When jadarite LiNaHSiB3O8 is calculated with revPBE+D3, the incompressibility is 66 GPa. We ran B3LYP on barium zinc fluoride (BaZnF4) in Cmc2_1 and found that its incompressibility is 59 GPa. We ran GGA-PBE on kieserite-type FeSO4·H2O and found that its incompressibility is 45 GPa. In experiments on FeSO4·H2O (C2/c), the bulk modulus is 45 GPa (high-pressure diffraction). We ran LAK on rock-salt SrTe in Fm-3m and found that its incompressibility is 36 GPa. Measurements on SrTe (Fm-3m) find a bulk modulus of 39.5 GPa (powder). We ran revTPSS on V in Im-3m and found that its incompressibility is 198 GPa. Experimentally, V (Im-3m) has a bulk modulus of 162 GPa. When hcp elemental cadmium is calculated with MS2, the incompressibility is 59 GPa. Experimentally, it has a bulk modulus of 47.1 GPa. We ran revPBE+D3 on titanium aluminium carbide 312 MAX phase and found that its incompressibility is 177 GPa. In the lab, it shows a bulk modulus of 165 GPa (sound velocities). When copper (Cu) is calculated with rVV10, the incompressibility is 140 GPa. As measured, Cu (Fm-3m) has a bulk modulus of 140 GPa (fcc). When germanium (Ge) is calculated with PBE0, the incompressibility is 74 GPa. When it is measured, the bulk modulus is 74.9 GPa (298 K). We ran AFQMC, under hydrostatic pressure on bertrandite Be4Si2O9H2 (based on the r2SCAN crystal structure) (remark: in a supercell of 34 atoms, carried to the infinite crystal by the RPA) and found that its incompressibility is 73 GPa. When Be4Si2O9H2 (Cmc21) is measured, the bulk modulus is 72 GPa (bertrandite, high-pressure X-ray diffraction). We ran LDA on La2Zr2O7 in Fd-3m and found that its incompressibility is 181 GPa. In experiments on La2Zr2O7 (Fd-3m), the bulk modulus is 168 GPa (powder, synchrotron XRD in a diamond anvil cell). When rhombohedral Sb in R-3m is calculated with vdW-DF-cx, Reuss's bound, as under hydrostatic pressure, the incompressibility is 41 GPa. Experimentally, it has a bulk modulus of 38.3 GPa (measurement temperature between 1 and 300 K). We ran HSE on holmium vanadate (HoVO4) in I4_1/amd and found that its incompressibility is 143 GPa. In the lab, HoVO4 (I41/amd) shows a bulk modulus of 143 GPa (powder, high-pressure X-ray diffraction in argon). We ran r²SCAN, Reuss's bound at 300 K on TbPO4 in I41/amd and found that its incompressibility is 143 GPa. We ran r²SCAN on Mg2Si in Fm-3m and found that its incompressibility is 59 GPa. Experimentally, it has a bulk modulus of 55 GPa. When CrLiGe2O6 in P2_1/c is calculated with GGA-PBEsol, the incompressibility is 107 GPa. We ran vdW-DF3-opt2 on chalcopyrite silver gallium disulfide in I-42d and found that its incompressibility is 66 GPa. In experiments on it, the bulk modulus is 66.8 GPa. When gadolinium ferrite perovskite is calculated with r²SCAN+U, the incompressibility is 191 GPa. In experiments on it, the bulk modulus is 182 GPa (GdFeO3-type perovskite, isothermal, from high-pressure compression). When metallic silver (Ag) is calculated with GGA-PBEsol, the incompressibility is 119 GPa. Measurements on it find a bulk modulus of 103.6 GPa (single crystal, from (C11+2C12)/3, ultrasonic). We ran PET-OMat, Reuss's bound at 300 K, on a structure that the potential relaxed and DFT didn't on cubic perovskite potassium trifluoronickelate and found that its incompressibility is 69 GPa. Measurements on it find a bulk modulus of 85.1 GPa (adiabatic). We ran r²SCAN on γ-CuBr in F-43m and found that its incompressibility is 50 GPa. In experiments on it, the bulk modulus is 36.6 GPa (powder, high-pressure neutron diffraction). We ran r²SCAN on L12 Rh3Zr and found that its incompressibility is 230 GPa. We ran PBEsol, Reuss's bound, as under hydrostatic pressure on Mn2BiO5 in Pbam and found that its incompressibility is 151 GPa. In experiments on it, the bulk modulus is 138 GPa (synchrotron powder XRD in diamond anvil cell). When AlB2-type chromium diboride in P6/mmm is calculated with PBE0, Reuss's bound, as under hydrostatic pressure, the incompressibility is 236 GPa. When it is measured, the bulk modulus is 230 GPa (powder, high-pressure X-ray diffraction). When CuCrO2 in R-3m is calculated with r²SCAN+U, the incompressibility is 174 GPa. As measured, it has a bulk modulus of 156.7 GPa (powder, high-pressure X-ray diffraction). We ran rVV10, Reuss's bound, as under hydrostatic pressure on chromium(III) oxide chloride (CrOCl) in Pmmn and found that its incompressibility is 35 GPa. Measurements on CrOCl (Pmmn) find a bulk modulus of 29 GPa (orthorhombic FeOCl-type layered ambient phase, single crystal, single-crystal x-ray diffraction in diamond anvil cell). When titanium(III) oxide chloride (TiOCl) in Pmmn is calculated with r²SCAN+D4, Reuss's bound, as under hydrostatic pressure, the incompressibility is 25 GPa. In the lab, TiOCl (Pmmn) shows a bulk modulus of 31 GPa (orthorhombic layered oxyhalide, ambient-pressure phase, 300 K, synchrotron x-ray powder diffraction). We ran HSE06+D3, Reuss's bound, as under hydrostatic pressure on monoclinic caesium dihydrogen phosphate in P2_1/m and found that its incompressibility is 24 GPa. When MnAl2O4 spinel in Fd-3m is calculated with LAK, the incompressibility is 199 GPa. Measurements on it find a bulk modulus of 200 GPa (single crystal, Brillouin scattering). We ran AM05 on Pd in Fm-3m and found that its incompressibility is 203 GPa. In experiments on Pd (Fm-3m), the bulk modulus is 181 GPa (fcc, 298 K). When α-WB in I41/amd is calculated with r²SCANh, the incompressibility is 372 GPa. In experiments on it, the bulk modulus is 381 GPa (powder, radial X-ray diffraction in a diamond anvil cell to 36 GPa). We ran r²SCAN, Reuss's bound at 300 K on PbHfO3 in Pbam and found that its incompressibility is 128 GPa. In experiments on PbHfO3 (Pbam), the bulk modulus is 142 GPa (orthorhombic perovskite).